DFT results

| crystal | space group | system | theory | remark | result | expt. |
|---|---|---|---|---|---|---|
| ordered Sc₀.₅Ga₀.₅N | R3̄m | +1% equibiaxial strain in (101̄0) | PBE | - | volume 10.8 Å³ per atom | - |
| barium hexafluorostannate (BaSnF₆) | R3̄ | - | PET-OMAD-S (machine-learned potential) | - | volume 14.6 Å³ per atom | - |
| cubic perovskite strontium ferrate(IV) | - | - | PBE | - | N(E) within ~0.2 eV of E_F 0.216 states/eV per atom; spin polarisation of the electronic states near the Fermi level -27.18 % | - |
| ordered Hf₀.₅Ti₀.₅O₂ | I4̄m2 | - | PBE | doubtful | lowest optical-branch frequency at the BZ center (negative for an imaginary mode) -140.1 1/cm | - |
| MnAg₆O₅ | Cmcm | - | PBE+U | - | maximum site-projected spin moment 3.860 Bohr magnetons | - |
| low quartz (silica) | - | +1% equibiaxial strain in (0001) | PBE+D3(BJ) | - | volume 12.8 Å³ per atom | unstrained SiO2 (P3221): volume = 12.58 Å³/atom (298 K, diffraction) |
| rock-salt lanthanum antimonide | Fm3̄m | +1% equibiaxial strain in (001) | rSCAN | doubtful | N(E) within ~0.2 eV of E_F 0.076 states/eV per atom | - |
| Ir₂W₃Ti₃ | Pmm2 | +2.4% equibiaxial strain in (001) | MACE-MPA-0 (machine-learned potential) | - | volume 15.7 Å³ per atom | - |